r2SCAN+rVV10 predicts that trigonal CaMg$_{2}$S$_{3}$ in P$\bar{3}$m1 has a volume of 19.2 Å³/atom. r2SCAN+rVV10 gives cubic perovskite AgZnF$_{3}$ a volume of 12.5 Å³/atom. Measurements on it find a volume of 11.77 Å³/atom (diffraction).